According to BLYP, SnVTi2 [#63] (on the lattice of Ti2NbSn) has a computed band gap of 0.00 eV. According to r²SCAN, Ba2UMnS6 [Fm-3m] (+1.5% uniaxial strain along [110]) has a computed band gap of 0.46 eV. At the HSE06 level, Bi2Se2S [R3m] shows a computed band gap of 0.96 eV. According to mBEEF, Mo3W2Nb4 [#164] (+1% biaxial strain in the (0001) plane) has a computed band gap of 0.00 eV. According to HSE06+D3, C10H10Ru [#62] has a computed band gap of 5.18 eV. At the HSE06 level, Sr3Al2O6 [I4/mmm] shows a computed band gap of 3.60 eV. Measurements on Sr3Al2O6 (Pa-3) find a band gap of 6.3 eV. According to GW (G0W0@r2SCAN), Li2Ba7Sn2P12O40 [P-1] has a computed band gap of 6.64 eV. According to LDA+SOC, NiPt2Rh3 [#12] has a computed band gap of 0.00 eV. At the PBEsol level, TaCo2Si2 [#139] (+1.2% biaxial strain in the (100) plane) shows a computed band gap of 0.00 eV. At the PBE0 level, Ca2B2SiO7 [P-421m] shows a computed band gap of 8.43 eV. At the DD-RSH-CAM level, WMoO6 [P3m1] (P3m1 order with 67% unlike pairs) shows a computed band gap of 3.98 eV. According to vdW-DF-C09, La2CoCrO6 [R-3] (remark: doubtful: the gap is so narrow that the bands may be crossed or inverted) has a computed band gap of 0.13 eV. At the MN12-SX level, A15 trivanadium silicide (+1.5% uniaxial strain along [111]) shows a computed band gap of 0.00 eV. In experiments on unstrained V3Si (Pm-3n), the band gap is 0 eV (a metal, no gap). According to HSE06+D3(BJ), CoCa2O3Br [#129] has a computed band gap of 2.82 eV. According to r2SCAN+rVV10, In5Pd [#123] (+0.75% uniaxial strain along [110]) has a computed band gap of 0.00 eV. According to AM05, ZnRhCl6 [R-3] has a computed band gap of 0.00 eV.